{"formula": "theta-Al2O3(100) surface", "case": "t_film = 5.7 Å", "xc": "HSE06@PBE", "calculated lowest direct bandgap [eV]": 6.077, "observed": "bulk Al2O3 (α, R-3c): band gap 8.8 eV (300 K)"}
{"formula": "t-HfO2(100) surface", "case": "t_film = 7.2 Å", "xc": "HSE06@PBE", "calculated lowest direct bandgap [eV]": 5.647, "observed": "bulk HfO2 (phase not stated): smallest direct gap 5.9 eV"}
{"formula": "rutile SnO2(100) surface", "case": "t_film = 11.9 Å", "xc": "PBE", "calculated lowest direct bandgap [eV]": 1.582, "observed": "bulk SnO2 (rutile, P42/mnm): band gap 3.5 eV"}
{"formula": "ScTaO4", "sg": "C2/c", "case": "(010) surface, 10.8 Å film", "xc": "r2SCAN", "calculated lowest direct bandgap [eV]": 4.252}
{"formula": "tetragonal InAlP2(100) surface", "sg": "#115", "case": "t_film = 18.0 Å", "xc": "optB86b-vdW", "calculated lowest direct bandgap [eV]": 1.481, "observed": "Al0.5In0.5P (alloy, F-43m): smallest direct gap 2.61 eV (film, 6e+17 carriers per cm³, p-type cladding layer in laser structure, photoreflectance)"}
{"formula": "orthorhombic AgCuS(010) surface", "sg": "#62", "case": "t_film = 7.9 Å", "xc": "PBEsol", "calculated lowest direct bandgap [eV]": 1.552, "observed": "bulk AgCuS (room-temperature orthorhombic (beta), Cmc21): band gap 0.9 eV (optical diffuse reflectance)"}
{"formula": "monoclinic AlCl3", "sg": "#12", "case": "sheet, 4L", "xc": "HSE06@PBE", "calculated lowest direct bandgap [eV]": 6.805}
{"formula": "monoclinic Sn2GeSeTe2(010) surface", "sg": "#11", "case": "t_film = 6.5 Å", "xc": "HSE06@PBE", "calculated lowest direct bandgap [eV]": 1.139}
{"formula": "tetragonal PbWO4", "xc": "PBE0@PBE", "calculated lowest direct bandgap [eV]": 5.303, "observed": "band gap 3.9 eV (scheelite)"}
{"formula": "Ga2AlP2As", "sg": "P3m1", "case": "(11-20) surface, 7.8 Å film", "xc": "PBEsol", "calculated lowest direct bandgap [eV]": 1.418}
{"formula": "β-Si3N4(0001) surface", "sg": "#176", "case": "t_film = 7.3 Å", "xc": "HSE06@PBE", "calculated lowest direct bandgap [eV]": 3.361, "observed": "bulk Si3N4 (γ, spinel, Fd-3m): band gap 5.05 eV"}
{"formula": "rhombohedral CdBe4S3Se2", "sg": "#160", "xc": "HSE06", "calculated lowest direct bandgap [eV]": 3.119}
{"formula": "CdZnO2", "case": "(11-20) film, thickness ≈ 8 Å, indices referred to the ordered cell, Hg substituted for the outermost Cd", "xc": "r2SCAN", "calculated lowest direct bandgap [eV]": 1.392}
{"formula": "rhombohedral SnSb2Te4", "sg": "#166", "case": "sheet, 2L", "xc": "r2SCAN", "calculated lowest direct bandgap [eV]": 0.458}
{"formula": "rhombohedral ZrSSe", "sg": "#160", "case": "sheet, 3L", "xc": "r2SCAN", "calculated lowest direct bandgap [eV]": 1.065}
{"formula": "orthorhombic InGaAsSb(100) surface", "sg": "#25", "case": "t_film = 19.7 Å", "xc": "HSEsol", "calculated lowest direct bandgap [eV]": 0.726}
{"formula": "trigonal HfSSe", "sg": "#156", "case": "sheet, 4L", "xc": "PBE0@PBE", "calculated lowest direct bandgap [eV]": 3.183}
{"formula": "cotunnite (PbCl2)", "case": "(100) slab, t_film = 15.1 Å", "xc": "HSE06@PBE", "calculated lowest direct bandgap [eV]": 3.926, "observed": "bulk PbCl2 (orthorhombic, Pnma): band gap 4.88 eV (298 K)"}
{"formula": "orthorhombic AlTaO4", "sg": "#60", "xc": "PBE0@PBE", "calculated lowest direct bandgap [eV]": 6.013}
{"formula": "monoclinic PtPdF8", "sg": "#5", "xc": "PBE", "calculated lowest direct bandgap [eV]": 0.729}
{"formula": "rhombohedral NaBiSSe", "sg": "#160", "xc": "AM05", "calculated lowest direct bandgap [eV]": 1.527}
{"formula": "beta-Ge3N4(0001) surface", "sg": "#176", "case": "t_film = 4.7 Å", "xc": "PBE0@PBE", "calculated lowest direct bandgap [eV]": 2.109}
{"formula": "BN", "sg": "F-43m", "xc": "vdW-DF-cx", "calculated lowest direct bandgap [eV]": 8.890, "observed": "BN (hexagonal (h-BN), P63/mmc): smallest direct gap 6.45 eV (film, doped, 300 K, photocurrent excitation spectroscopy)"}
{"formula": "monoclinic ScGaO3(100) surface", "sg": "#12", "case": "t_film = 18.8 Å", "xc": "LDA", "calculated lowest direct bandgap [eV]": 3.404}
{"formula": "trigonal Cd2PCl(11-20) surface", "sg": "#156", "case": "t_film = 8.6 Å", "xc": "HSE03", "calculated lowest direct bandgap [eV]": 1.461}
{"formula": "tetragonal In2Te5(100) surface", "sg": "#87", "case": "t_film = 12.0 Å", "xc": "TPSS", "calculated lowest direct bandgap [eV]": 1.164}
{"formula": "InGaN2", "sg": "Pmc21", "case": "(010) surface, 17.7 Å film", "xc": "HSE06@PBE", "calculated lowest direct bandgap [eV]": 1.276, "observed": "In0.5Ga0.5N (alloy, wurtzite, P63mc): band gap 1.75 eV (film, 295 K, optical absorption)"}
{"formula": "MgCdS2", "sg": "R-3m", "xc": "HSE06@PBE", "calculated lowest direct bandgap [eV]": 2.572}
{"formula": "rhombohedral BiGaO3", "sg": "#161", "xc": "HSE06@PBE", "calculated lowest direct bandgap [eV]": 4.604}
{"formula": "Zn6SeTe5", "sg": "C2", "case": "(100) surface, 12.7 Å film", "xc": "PBEsol", "calculated lowest direct bandgap [eV]": 1.578}
{"formula": "orthorhombic In3PAsSb(010) surface", "sg": "#44", "case": "t_film = 10.9 Å", "xc": "PBEsol", "calculated lowest direct bandgap [eV]": 0.492}
{"formula": "orthorhombic SiGe(001) surface", "sg": "#62", "case": "H-terminated 3.4 Å slab", "xc": "GLLB-SC", "calculated lowest direct bandgap [eV]": 2.289}